Computed values

| Compound | Space group | Case | Functional | Result | experimental value |
|---|---|---|---|---|---|
| VWS4 | - | two-dimensional (2D) nanosheet, +2.4% biaxial strain in its plane | SevenNet-0 (machine-learned potential) | ΔE vs. the undeformed cell 14.86 meV per atom; mean normal membrane stress (tension positive) 3.224 N/m | - |
| FeNa3O4 | Pmn2_1, No. 31 | +1.6% biaxial strain in the (001) plane | GGA-PBE | net magnetic moment μ 0.38 μB/atom | - |
| Mo4STe7 | Cm, No. 8 | +2% biaxial strain in the (001) plane, other dimensions held | rev-vdW-DF2 | avg. in-plane stress (+ = tension) 1.763 GPa | - |
| MnCuO2 | P-1, No. 2 | +1.5% uniaxial strain along [001] | GGA-PBE | average volume per atom 11.9 Å³ per atom | unstrained MnCuO2 (C2/m): volume 11.38 Å³/atom (diffraction) |
| PbAg6O5 | I4mm, No. 107 | - | GGA-PBE | average volume per atom 16.6 Å³ per atom | - |
| InB2N3 | Cmc21 | +1.5% biaxial strain in the (100) plane, other dimensions held | PET-OMAD-S (machine-learned potential) | ΔE vs. the undeformed cell 8.305 meV per atom; avg. in-plane stress (+ = tension) 10.30 GPa | - |
| TiMgO3 | C2/m, No. 12 | +3% biaxial strain in the (001) plane, other dimensions held | GGA-PBE | effective mass of electrons 4.56 mₑ | - |
| SnO2 | C2/c, No. 15 | - | GGA-PBE | a-axis lattice constant 10.01 Å; length of lattice vector b 5.578 Å; c-axis length 7.412 Å; volumetric mass density 4.968 g cm⁻³; average nearest-neighbour interatomic distance 1.978 Å; angle β between the conventional lattice vectors a and c 103.1 deg | SnO2 (tetragonal, P42/mnm): density 6950 kg/m³ (293 K) |